TaNbO5 [Pm], +2.4% biaxial strain in the (001) plane by r2SCAN -> longest distance from Ta to its first shell of neighbours 2.140 Å, strain normal to the (001) plane -1.453 %
NiCo5Ge3 [P63/mcm] by SevenNet-l3i5 (machine-learned potential) -> volume 11.6 Å³/atom
CuZn2AlTe4 [Fmm2] by HSE06 -> volume 28.4 Å³/atom
Sn3GeSe4 [P2/c] by PBEsol -> volume 25.1 Å³/atom
tetragonal InAu2Gd2 [P4/mbm] by HSEsol -> calculated band gap 0.00 eV
Sc2GeO5 [C2/c], +1% uniaxial strain along [010] by SG4 -> mean electron effective mass 0.84 m_e
trigonal In2NiSn [P3m1] by PBEsol -> calculated band gap 0.00 eV
C4H8N2O2Se [P-1], +3% uniaxial strain along [010], other dimensions held by rVV10 (remark: doubtful) -> mean electron effective mass 3.60 m_e
trigonal trihydrogen hexacyanocobaltate (CoC6N6H3) [P-31m] by PBEsol -> formation energy 0.27 eV/atom
rhombohedral BiKCl6 [R-3m] by PET-OMat-S (machine-learned potential) (remark: without LO-TO splitting) -> highest zone-center phonon frequency 275 cm-1
monoclinic Zr5HfC3N3 [Cm], biaxial ε∥ = -2.4%, (001) plane by r2SCAN -> volume 12.1 Å³/atom
BeHg2ZnTe4 [R3m] by vdW-DF2 -> lowest optical phonon at the zone centre (negative if imaginary) 12.56 cm⁻¹
LiAgGa2Sn2Se8 [Imm2], on the lattice of LiAgAl2Sn2Se8 by HSE06 -> calculated band gap 0.92 eV
tetragonal W3VTi2 [P4/mmm] by r²SCAN+SOC -> density of states within about 0.2 eV of the Fermi level 1.336 states/eV per atom
orthorhombic CZGeS (Cu2ZnGeS4) [Ama2], (001) biaxial strain, ε∥ = -3%, ε⊥ = 0 by r2SCAN -> onset of strong absorption (10 per μm) 1.910 eV, reflectance at 589 nm 27.16 %, refractive index at 589 nm 3.086, extinction coefficient at 589 nm 0.502, refractive index at 193 nm 2.697, extinction coefficient at 193 nm 1.547; vs expt.: unstrained Cu2ZnGeS4 (I-4): refractive index = 2.65 (at 886 nm, variable-angle spectroscopic ellipsometry)
rhombohedral Y2TeS [R3m] by HSE06 -> volume 24.7 Å³/atom
orthorhombic Mg4SSe2Te [Ama2] by PBEsol -> hole mass (harmonic mean over directions) 0.492 m_e, median energy of the optical transitions 5.725 eV, energy relative to the I-42m order 12.72 meV/atom
MgSc3Rh3Zn2 [Amm2] by WC -> calculated band gap 0.00 eV
Nb5Te4 [I4/m] by r2SCAN -> lattice constant a 10.37 Å, lattice constant c 3.705 Å, density 8.126 g/cm³, mean distance to the nearest neighbour 2.806 Å, shortest distance from Te to its first shell of neighbours 2.788 Å, longest distance from Te to its first shell of neighbours 3.018 Å; vs expt.: a = 10.231, c = 3.719 Å (Ti5Te4 type)
trigonal W3S2Se2Te2 [P3m1] by r²SCAN+D3(BJ) -> volume 21.7 Å³/atom
zinc-blende cobalt mononitride, biaxial ε∥ = +2%, (110) plane by CHGNet 0.3.0 (machine-learned potential) -> volume 9.6 Å³/atom
hexagonal SnZr3 [P63/mmc] by r2SCAN -> volume 22.3 Å³/atom; vs expt.: SnZr3 (Pm-3n): volume = 22.31 Å³/atom (diffraction)
tetragonal Mn3Nb2Zr [I4/mmm] by MACE-MPA-0 (machine-learned potential) -> lowest optical phonon at the zone centre (negative if imaginary) 83.88 cm⁻¹
tetragonal Al8Au [I4/mmm], biaxial ε∥ = -1.5%, (100) plane by MACE-MPA-0 (machine-learned potential) -> volume 16.3 Å³/atom
cubic monocalcium silicate perovskite [Pm-3m] by LDA -> calculated band gap 4.45 eV
tetragonal B2AsN [P-4m2] by GFN1-xTB (tight binding) -> calculated band gap 1.33 eV
rhombohedral ZnMg7O8 [R-3m] by revM06 -> calculated band gap 7.77 eV
triclinic Ga2CuAgTe3Se [P1], ordered, space group P1, 67% unlike pairs by r²SCAN0 -> calculated band gap 2.09 eV
rhombohedral GaZr2B [R-3m], biaxial ε∥ = +0.5%, (11-20) plane by PBEsol -> volume 17.3 Å³/atom
cubic Cu5La [F-43m] by PBEsol -> Poisson's ratio (Hill average) 0.371, longitudinal speed of sound in a polycrystal 4.290 km/s, transverse speed of sound in a polycrystal 1.946 km/s, elastic Debye temperature 266.0 K; vs expt.: Cu5La (Haucke compound, P6/mmm): Debye temperature = 258.9 K (polycrystal, calorimetric, low-temperature calorimetry)
tetragonal PdRu3Zr8 [P4/mmm], at the lattice parameters of Ti8Ru3Pd by HSE03 -> calculated band gap 0.00 eV
orthorhombic Cu2Ag [Cmcm] by EAM (force field) -> bulk modulus 125 GPa